Simulation summary

DFT-HSE06 gives CsC2N3 [Pbcm] a computed bandgap of 5.55 eV.

DFT-r2SCAN gives Sr2NiIrO6 [I4/m] a computed bandgap of 0.69 eV.

DFT-HSE06 predicts that TlGd2CuSe4 [Cmcm] has a computed bandgap of 1.49 eV.

DFT-HSE06 gives Ga3Ir(NO2)4(NO3)16 [P1] a computed bandgap of 2.29 eV.

evGW0 gives CoSi3P3 [P21] a computed bandgap of 1.66 eV. Measurements on it find a band gap of 1.46 eV (powder, diffuse reflectance).

G0W0 with spin-orbit coupling gives Sr3Ga3N5 [P-1] a computed bandgap of 2.76 eV.

DFT-HSE06 predicts that AlNbO4 [I41md] has a computed bandgap of 3.66 eV.

DFT-r2SCAN predicts that Cd2ZnSe2S [Imm2] has a computed bandgap of 1.25 eV.

r2SCAN+rVV10 predicts that Y3HgTe2 [P-3m1] has a computed bandgap of 0.00 eV.

HSEsol predicts that Cu8In7GaSe8S8 [C2] has a computed bandgap of 1.12 eV.

DFT-r2SCAN gives ScIn(BO3)2 [R-3] a computed bandgap of 4.83 eV.

DFT-HSE06 gives Mg3Nb2O8 [C2/c] a computed bandgap of 5.43 eV.